LDA run on AlGaSe3TeZn (P1, triclinic) finished: cell volume per atom = 24.3 Å³/atom
HSE06 run on AgNaSiTe4Zn (I-4, tetragonal) finished: calculated band gap = 2.12 eV
r2SCAN run on K3SeTaTe3 (R3m, rhombohedral), uniaxially strained by +0.8% along [1-100] finished: softest optical mode frequency at q = 0 (negative if unstable) = 46.04 cm⁻¹
PBEsol run on Fe2ILiO6 (R3, rhombohedral) finished: elastic stiffness constant C33 = 118.4 GPa, elastic stiffness constant C44 = 21.40 GPa, highest spin moment of any atom = 3.523 μB, Poisson's ratio (Voigt–Reuss–Hill average) = 0.369, vL (polycrystal) = 4.693 km/s, S-wave velocity of the polycrystalline material = 2.138 km/s
HSE06 run on Au4Ta (I4/m, tetragonal) finished: softest optical mode frequency at q = 0 (negative if unstable) = 79.92 cm⁻¹
HSE06 run on Ru3Ta (P63/mmc, hexagonal) finished: softest optical mode frequency at q = 0 (negative if unstable) = 68.24 cm⁻¹
PET-OMat-S (machine-learned potential) run on AsSbSnZn (R3m, rhombohedral) finished: ΔHf = -0.08 eV atom⁻¹
PBEsol run on Ag3TiRh4 (P4/mmm) finished: softest optical mode frequency at q = 0 (negative if unstable) = 97.73 cm⁻¹
MS1 run on AsGa4PSb2 (Pmm2, orthorhombic) finished: cell volume per atom = 25.3 Å³/atom
HSE06 run on ZrTiNSe (R3m) finished: calculated band gap = 0.00 eV
CAM-B3LYP run on beta-Ge3N4 (P63/m), +1.2% shear strain between [1-100] and [11-20] finished: calculated band gap = 6.97 eV
r2SCAN+D3(BJ) run on SrBi2O4 (C2/m), +2% uniaxial strain along [001] finished: lattice parameter a = 19.24 Å, lattice parameter b = 4.320 Å, unit cell dimension c = 6.157 Å, density = 7.416 g cm⁻³, avg. NN distance rNN = 2.127 Å, distance from bismuth to the closest atom in its first coordination shell = 2.009 Å; vs experimental value: SrBi2O4 (C2/m): a = 19.301, b = 4.356, c = 6.105 Å (X-ray powder diffraction, on the paper's own axes); unstrained SrBi2O4 (C2/m): density = 7.392 g/cm³ (from XRD lattice parameters)
TASK run on F5N2Sb (Immm, orthorhombic) (remark: doubtful) finished: direction-averaged hole mass mh (harmonic mean) = 6.146 m_e
HSE06 run on Ca2LaNbO6 (I4/m, tetragonal) finished: density = 4.700 g cm⁻³, avg. NN distance rNN = 2.115 Å, lattice parameter a = 5.832 Å, unit cell dimension c = 8.476 Å, ⟨dNN⟩ (Ca site, 8-fold coordination) = 2.720 Å
r2SCAN run on GeY2 (R-3m, rhombohedral) finished: cell volume per atom = 30.6 Å³/atom
MS-B86bl run on HgLa2Pt2 (Immm, orthorhombic) finished: calculated band gap = 0.00 eV
vdW-DF run on MoNi2 (Fd-3m, cubic) finished: cell volume per atom = 12.7 Å³/atom
MS-B86bl run on AuCl6Zr (P-1, triclinic) finished: density of electronic states g(E) within roughly 0.2 eV on either side of the Fermi level = 0.559 states/eV per atom
HISS run on hexagonal GeMn3, uniaxially strained by -2.25% along [0001] (remark: doubtful) finished: cell volume per atom = 17.0 Å³/atom
PET-OMAD-S (machine-learned potential) run on MgS6V2 (C2/m, monoclinic), +1.5% biaxial strain parallel to (001) finished: cell volume per atom = 22.8 Å³/atom
PBEsol run on C2Nb2Ta (R-3m, rhombohedral) finished: ΔHf = -0.64 eV atom⁻¹
HSE06 run on ordered Mg0.5Zn0.5Sr (Fm-3m, cubic) finished: ΔHf = -0.06 eV atom⁻¹
PBEsol run on Sr2HfPtO6 (C2/m), +3% biaxial strain in the (001) plane finished: strain energy per atom = 16.93 meV atom⁻¹, avg. in-plane stress (+ = tension) = 7.015 GPa
PBEsol+U run on strontium nickelate (P63mc, hexagonal) finished: calculated band gap = 1.35 eV
vdW-DF3-opt2 run on Sc2Se2Te (Immm, orthorhombic) finished: direction-averaged hole mass mh (harmonic mean) = 0.220 m_e
GW (G₀W₀@HSE06) run on ordered PbS0.25Se0.75 (R3m, rhombohedral) finished: calculated band gap = 1.45 eV
PET-OMat-S (machine-learned potential) run on GaNbZn2 (P4/mmm, tetragonal), uniaxially strained by -2.25% along [100] finished: strain energy per atom = 4.308 meV atom⁻¹, uniaxial tensile stress (negative in compression) = -3.820 GPa
LDA run on rock-salt CaO (Fm-3m), at 12 GPa finished: mean electronic dielectric constant ε∞ = 3.949, n_avg (long-wavelength limit, mean over directions) = 1.987, extraordinary minus ordinary refractive index = 0.000; vs experimental value: CaO (Fm-3m) at ambient pressure: electronic permittivity = 3.27; CaO (NaCl type, Fm-3m) at ambient pressure: refractive index = 1.84 (average over various wavelengths)
AM05 run on Co2NiW (P4/mmm, tetragonal) finished: softest optical mode frequency at q = 0 (negative if unstable) = 149.9 cm⁻¹
r2SCAN run on MoTaV2W2 (Amm2, orthorhombic) finished: electron-phonon coupling parameter = 0.425, conduction-electron mean free path at room temperature = 7.731 nm
r2SCAN-L run on Cd2SnTi (P4/mmm, tetragonal), in the TiAu2Sn lattice finished: calculated band gap = 0.00 eV
PBEsol run on AlAs2In4P3 (Imm2, orthorhombic) finished: compression modulus = 66 GPa